DFT results

compound, space group, system, functional, remark, volume [Å³ per atom], observed
platinum(II) sulfide (PtS), "P4₂/mmc, #131", +1.5% biaxial strain in the (001) plane, GFN1-xTB (tight binding), doubtful: it relaxed to a cell whose proportions differ from the given one's by over 8%, 18.9, unstrained PtS (P42/mmc): volume 18.36 Å³/atom (diffraction)
Ge₂SnTe₄, "C2/m, #12", -, DFT-PBEsol, -, 29.0, -
Fe₄CoNi₁₅, "P4/mmm, #123", -1% uniaxial strain along [110], DFT-PBEsol, -, 10.5, -
CaMg₂La, "Fm-3m, #225", -, DFT-r2SCAN, -, 31.4, -
Ga₄NP₃, "P3m1, #156", -1% uniaxial strain along [1-100], MACE-MPA-0 (machine-learned potential), -, 18.5, -
BaLa2FeS5, I4/mcm, spins alternating (101) planes, DFT-r2SCAN, -, 24.2, -
rutile VO2, P42/mnm, -, r2SCAN+D3(BJ), -, 9.6, volume 9.77 Å³/atom (diffraction)
RbLiHgTe₂, "I-4m2, #119", -, LC-ωPBE, -, 31.4, -
LaTaN₂O, "Fmmm, #69", -, PET-OMAD-S (machine-learned potential), -, 13.0, -
SrCd5Bi4, P-3m1, +0.5% uniaxial strain along [11-20], SevenNet-0 (machine-learned potential), "doubtful: the cells may differ in a second way, such as a distortion that only some of them made, so their differences needn't come from the stated change", 32.4, -
YNiCu, "Pmma, #51", -, DFT-PBEsol, -, 17.2, -
Cs₂NaSmCl₆, "Fm-3m, #225", at 2 GPa, DFT-PBEsol, -, 28.7, -
InGeS₃, "P-31m, #162", -, PBEsol+D3(BJ), -, 21.2, -
SrMnP, "P4/nmm, #129", -, DFT (LDA), -, 20.7, -
GeBi₂Te₄, "I-4m2, #119", -, SevenNet-l3i5 (machine-learned potential), -, 34.2, GeBi2Te4 (R-3m): volume 29.61 Å³/atom (diffraction)
indium oxide (In₂O₃), "C2/m, #12", -1.5% biaxial strain in the (001) plane, MACE-MPA-0 (machine-learned potential), -, 12.5, unstrained In2O3 (R-3c): volume 12.61 Å³/atom (diffraction)